{"compound": "NbO2", "space_group": "C2/m", "method": "PBE", "average DOS within approximately ±0.4 eV of the Fermi level [states/eV per atom]": 0.310}
{"compound": "cubic STO", "system": "+1.6% uniaxial strain along [110], other dimensions held", "method": "LDA", "computed bandgap energy [eV]": 1.74, "measured": "unstrained SrTiO3 (cubic perovskite, Pm-3m): band gap = 3.2 eV"}
{"compound": "niningerite (magnesium sulfide)", "system": "at 10 GPa", "method": "r²SCAN+D3(BJ)-ATM", "average ε∞": 4.978, "directionally averaged long-wavelength refractive index": 2.231, "birefringence n∥ − n⊥ relative to the optic axis": 0.000, "measured": "MgS (halite structure, Fm-3m) at ambient pressure: refractive index = 2.27 (at 589 nm); MgS (rock-salt, Fm-3m) at ambient pressure: electronic permittivity = 5.11"}
{"compound": "CuPt-ordered In₀.₅Ga₀.₅Sb", "system": "-2% uniaxial strain along [11-20]", "method": "PET-OMat-S (machine-learned potential)", "ΔE vs. the undeformed cell [meV atom⁻¹]": 2.313, "uniaxial stress (+ tensile, − compressive) [GPa]": -1.101}
{"compound": "Ni₆Pt₂GeSi₇", "space_group": "Pm", "system": "at 10 GPa", "method": "RPBE", "average DOS within approximately ±0.4 eV of the Fermi level [states/eV per atom]": 0.281}
{"compound": "TaSiC₂", "space_group": "P3m1", "system": "P3m1 order with 12% unlike pairs", "method": "TPSS", "average DOS within approximately ±0.4 eV of the Fermi level [states/eV per atom]": 0.214}
{"compound": "Sn₂Pb₂RbCsO₇", "space_group": "P3", "system": "+1% uniaxial strain along [1-100]", "method": "PET-MAD-S 1.6 (machine-learned potential)", "ΔE vs. the undeformed cell [meV atom⁻¹]": 0.221, "uniaxial stress (+ tensile, − compressive) [GPa]": 0.591}
{"compound": "NiAsVO₅", "space_group": "C2/c", "method": "r²SCAN", "highest spin magnetic moment among all atomic sites [μ_B]": 1.870}
{"compound": "ordered ZrBr₂.₅Cl₁.₅", "space_group": "P1", "system": "-1.2% biaxial strain in the (010) plane", "method": "GLLB-SC", "conduction-band effective mass [m0]": 3.40}
{"compound": "CdMnCl4", "system": "sheet, +2.4% biaxial strain in its plane", "method": "PW91", "VBM depth below vacuum [eV]": 6.84}
{"compound": "CdZnSSe", "space_group": "Pm", "system": "-1% uniaxial strain along [010]", "method": "PET-OMAD-S+D3(BJ) (machine-learned potential)", "volume per atom [Å^3/atom]": 22.6}
{"compound": "zirconium germanate (ZrGeO₄)", "space_group": "Pmn2₁", "method": "r²SCAN", "a-axis length [Å]": 3.096, "b [Å]": 9.331, "c-axis lattice parameter [Å]": 4.614, "ρ_calc [g/cm³]": 5.677, "mean nearest-neighbour distance [Å]": 1.941, "minimum first-shell distance around Zr [Å]": 2.045}
{"compound": "ZnCdH₂F₂", "space_group": "Cmmm", "system": "at 10 GPa", "method": "PBEsol", "volume per atom [Å^3/atom]": 10.3}
{"compound": "ordered In₀.₅Al₀.₅N", "space_group": "Cm", "system": "+3.6% uniaxial strain along [010], other dimensions held", "method": "r²SCAN", "conduction-band effective mass [m0]": 0.18}
{"compound": "magnesium zinc tin oxide MgZnSn₂O₆", "space_group": "R3", "method": "rigid-ion Morse (force field)", "elastic tensor component C44 [GPa]": 47.18}
{"compound": "In", "space_group": "Im-3m", "method": "PBEsol", "average DOS within approximately ±0.2 eV of the Fermi level [states/eV per atom]": 0.462, "Fermi-surface average of vF [10⁵ m/s]": 15.13}
{"compound": "BiPSeTe2", "space_group": "R3m", "method": "PET-MAD-S 1.6+D3(BJ) (machine-learned potential)", "remark": "without LO-TO splitting", "highest optical phonon frequency at Γ [cm^-1]": 294}
{"compound": "perovskite neodymium manganite", "method": "PBE+U", "volume per atom [Å^3/atom]": 12.4, "measured": "volume = 11.90 Å³/atom (diffraction)"}
{"compound": "Zn₄Mg₂SSe₅", "space_group": "P3m1", "system": "+0.8% biaxial strain in the (0001) plane", "method": "HSE06@PBE", "computed bandgap energy [eV]": 2.44}
{"compound": "tin hafnium oxide SnHfO₄", "space_group": "P4̄2₁m", "system": "+3% uniaxial strain along [110], other dimensions held", "method": "HSE06@PBE", "computed Eg (direct) [eV]": 4.140}
{"compound": "ordered Mo₀.₂₅W₀.₇₅Te₂", "space_group": "Imm2", "method": "rev-vdW-DF2", "computed bandgap energy [eV]": 0.77}
{"compound": "PbMgGe₂N₄", "space_group": "Cm", "method": "LDA", "conduction-band effective mass [m0]": 0.55}
{"compound": "scandium indium aluminum nitride Sc₂InAlN₄", "space_group": "P4/mmm", "method": "PET-OMat-S+D3(BJ) (machine-learned potential)", "wavenumber of the lowest-lying optical phonon at the Brillouin zone centre (negative if imaginary) [cm^-1]": -73.18}
{"compound": "Sr2BiTaO6", "space_group": "Pmm2", "method": "PBEsol", "volume per atom [Å^3/atom]": 16.6}
{"compound": "ordered W₀.₅Mo₀.₅Te₂", "system": "2D form", "method": "PBE", "CBM depth below vacuum [eV]": 3.55}
{"compound": "yttrium scandium aluminum nitride YSc₃AlN₅", "space_group": "Cm", "method": "PET-OMAD-S (machine-learned potential)", "wavenumber of the lowest-lying optical phonon at the Brillouin zone centre (negative if imaginary) [cm^-1]": 139.9}
{"compound": "yttrium orthoaluminate (YAlO₃)", "space_group": "R32", "system": "-1.2% uniaxial strain along [1-100]", "method": "PBEsol", "wavenumber of the lowest-lying optical phonon at the Brillouin zone centre (negative if imaginary) [cm^-1]": 125.6}
{"compound": "AlCu2InO4", "space_group": "P-3m1", "system": "-1.6% biaxial strain in the (0001) plane", "method": "PBEsol", "ΔE vs. the undeformed cell [meV atom⁻¹]": 5.202, "mean in-plane stress σ∥ (positive = tensile) [GPa]": -3.965}
{"compound": "GaInNAs", "space_group": "R3m", "system": "at 1 GPa", "method": "r²SCAN+rVV10", "volume per atom [Å^3/atom]": 17.7}
{"compound": "ZrCoGe2Si2", "space_group": "R3m", "method": "MACE-MPA-0 (machine-learned potential)", "volume per atom [Å^3/atom]": 16.5}
{"compound": "rutile TaO2", "space_group": "P42/mnm", "method": "RPBE", "computed bandgap energy [eV]": 0.00, "measured": "TaO2 (P42/mnm): band gap = 0.3 eV (film, spectroscopic ellipsometry)"}
{"compound": "FePtNi2", "space_group": "Pmmm", "system": "+1.6% biaxial strain in the (001) plane", "method": "r²SCAN", "net spin moment [Bohr magnetons per atom]": 1.24}